Task: estimate the r²SCAN result for tetragonal Hf4MnIn3 (P4/mmm, #123) (remark: metallic, and in good metals electrons carry most of the heat).
Answer: B/G 1.77, longitudinal sound velocity v_L 4.03 km/s, shear wave velocity 2.28 km/s, average elastic wave velocity v_m 2.54 km/s, Debye temperature 276 K and κ_ph,min 0.64 W/m-K

Q: What does r²SCAN give for hexagonal LuAuGe (P6_3mc, #186) (remark: metallic, and in good metals electrons carry most of the heat)?
A: The B/G is 2.17, the longitudinal sound velocity v_L is 3.74 km/s, the shear wave velocity is 2.00 km/s, the average elastic wave velocity v_m is 2.23 km/s, the Debye temperature is 245 K and the κ_ph,min is 0.59 W/m-K.
Experiment gives it a Debye temperature of 247 K (calorimetric, T^3 term of the low-temperature specific heat).

Task: estimate the r²SCAN result for tetragonal V5Mo4Au (P4/mmm, #123) (remark: metallic, and in good metals electrons carry most of the heat).
Answer: B/G 2.95, longitudinal sound velocity v_L 5.72 km/s, shear wave velocity 2.76 km/s, average elastic wave velocity v_m 3.11 km/s, Debye temperature 378 K and κ_ph,min 1.0 W/m-K

Task: estimate the r2SCAN+rVV10 result for monoclinic C6H9ClN2O6S (P2_1, #4).
Answer: B/G 2.07, longitudinal sound velocity v_L 4.38 km/s, shear wave velocity 2.38 km/s, average elastic wave velocity v_m 2.65 km/s, Debye temperature 371 K and κ_ph,min 1.1 W/m-K

Task: estimate the r²SCAN result for tetragonal FeCoPt2 (P4/mmm, #123) (remark: metallic, and in good metals electrons carry most of the heat).
Answer: B/G 2.32, longitudinal sound velocity v_L 4.78 km/s, shear wave velocity 2.50 km/s, average elastic wave velocity v_m 2.79 km/s, Debye temperature 348 K and κ_ph,min 0.95 W/m-K

Task: estimate the r²SCAN result for hexagonal LaCu4Al6 (P-6m2, #187) (remark: metallic, and in good metals electrons carry most of the heat).
Answer: B/G 1.63, longitudinal sound velocity v_L 6.06 km/s, shear wave velocity 3.52 km/s, average elastic wave velocity v_m 3.91 km/s, Debye temperature 463 K and κ_ph,min 1.2 W/m-K

Task: estimate the r²SCAN result for NbPt6Ag (P4/mmm) (remark: metallic, and in good metals electrons carry most of the heat).
Answer: B/G 2.94, longitudinal sound velocity v_L 4.38 km/s, shear wave velocity 2.12 km/s, average elastic wave velocity v_m 2.38 km/s, Debye temperature 283 K and κ_ph,min 0.77 W/m-K

Q: What does r²SCAN give for cubic AgCr2S4 (Fd-3m, #227) (remark: metallic, and in good metals electrons carry most of the heat)?
A: The B/G is 3.86, the longitudinal sound velocity v_L is 5.19 km/s, the shear wave velocity is 2.28 km/s, the average elastic wave velocity v_m is 2.57 km/s, the Debye temperature is 289 K and the κ_ph,min is 0.77 W/m-K.